formula  space group  method  volume per atom [Å³/atom]  lab value
chalcopyrite CdGeP2  I-42d  r2SCAN meta-GGA  22.4  volume = 22.15 Å³/atom (diffraction)
β-triniobium octabromide  -  HSE06 hybrid DFT  28.9  volume = 25.64 Å³/atom (diffraction)
cubic tin monotelluride  -  HSE06+D3  30.3  volume = 31.11 Å³/atom (diffraction)
delafossite silver indium oxide  -  RPBE  15.9  volume = 14.63 Å³/atom (diffraction)